First-principles data

1. BaSrO4 [C2/m], at 16 GPa: HSE06 calculated band-gap energy 4.12 eV
2. orthorhombic Nb3MoN3 [No. 71]: r2SCAN+rVV10 calculated band-gap energy 0.00 eV
3. Na2AgPS4 [I-4], on the lattice of Na2AgAsS4: B1WC calculated band-gap energy 2.75 eV
4. SrZnO2 [R-3m], +2% biaxial strain in the (10-10) plane, other dimensions held: PBEsol calculated band-gap energy 2.21 eV [experimental value: SrZnO2 (Pnma): band gap = 3.95 eV (nanostructure, optical absorption edge)]
5. tetragonal Sr2CoH5 [No. 107], on the lattice of Sr2IrH5: PBE0 calculated band-gap energy 1.62 eV
6. tetragonal WV2O6 [No. 136], +1.5% uniaxial strain along [100], other dimensions held: HSE06 (remark: doubtful) calculated band-gap energy 1.44 eV
7. rhombohedral NbMo2Ni [No. 166]: PBEsol calculated band-gap energy 0.00 eV
8. trigonal Sc6O [No. 162], -3.6% biaxial strain in the (0001) plane: PBEsol calculated band-gap energy 0.00 eV
9. tetragonal In2Ga2AsSb3 [No. 99]: HSE06 calculated band-gap energy 0.00 eV
10. hexagonal Y3CoAl3Si2 [No. 189]: PBEsol+DMFT calculated band-gap energy 0.00 eV
11. monoclinic GdHO2 [No. 11]: HSEsol calculated band-gap energy 5.24 eV
12. orthorhombic HfZr2CoNi2Al3 [No. 38], +1% biaxial strain in the (001) plane: PBEsol calculated band-gap energy 0.00 eV
13. tetragonal Al2Se3 [No. 109]: WC calculated band-gap energy 2.50 eV [experimental value: Al2Se3 (α): band gap = 3.1 eV]
14. tetragonal ScAsS4 [No. 82]: HSE06 (remark: doubtful: it relaxed to a cell whose proportions differ from the given one's by over 8%) calculated band-gap energy 2.33 eV
15. rhombohedral Cd2Zn3S3Te2 [No. 160]: PBEsol calculated band-gap energy 0.33 eV
16. rhombohedral NaCdF3 [No. 161], on the lattice of NaHgF3: HSE06 calculated band-gap energy 5.43 eV
17. tetragonal IrSn2 [No. 140], on the lattice of CoSn2: r²SCAN calculated band-gap energy 0.00 eV [experimental value: unstrained IrSn2 (Fm-3m): band gap = 0 eV (a metal, no gap)]
18. CI3F [Pnma]: HSE06+D3(BJ) calculated band-gap energy 2.83 eV
19. trigonal In4Ga2P5As [No. 156]: GW (G₀W₀@r2SCAN) calculated band-gap energy 0.95 eV
20. cubic Ni7Mg [No. 225], +0.5% biaxial strain in the (001) plane: PBEsol calculated band-gap energy 0.00 eV
21. tetragonal Tl2BaPtO4 [No. 119]: r²SCAN (remark: doubtful: a missing or small moment may come from starting with too little spin, or none) calculated band-gap energy 0.00 eV
22. orthorhombic WAlO4 [No. 65], -1.5% uniaxial strain along [010]: r2SCAN+SOC calculated band-gap energy 0.00 eV
23. SiSn [I-4], -1.6% biaxial strain in the (001) plane: HSE06 calculated band-gap energy 0.86 eV
24. orthorhombic TiNb6C2N5 [No. 44]: HSE06 calculated band-gap energy 0.00 eV
25. monoclinic Ag2CuAu9 [No. 12], +1.5% biaxial strain in the (100) plane, other dimensions held: PBEsol calculated band-gap energy 0.00 eV
26. monoclinic Cs2Rb2Hg2PAs [No. 6]: r²SCAN calculated band-gap energy 0.00 eV
27. Sb2Te3 [P-3m1], +3% uniaxial strain along [1-100], other dimensions held: M05-2X calculated band-gap energy 2.47 eV [experimental value: unstrained Sb2Te3 (tetradymite, R-3m): band gap = 0.3 eV (298 K)]
28. orthorhombic CTe2 [No. 60], at 0.5 GPa: HSE06+D3(BJ) calculated band-gap energy 0.63 eV
29. W2Co3Cu [R-3m]: HSE12 calculated band-gap energy 0.00 eV
30. In2Se [Fmm2]: vdW-DF3-opt1 calculated band-gap energy 0.00 eV
31. cubic Ba2ZrTaO6 [No. 225]: HSE06 calculated band-gap energy 0.00 eV
32. rhombohedral HgCd3Se4 [No. 160]: PBEsol calculated band-gap energy 0.00 eV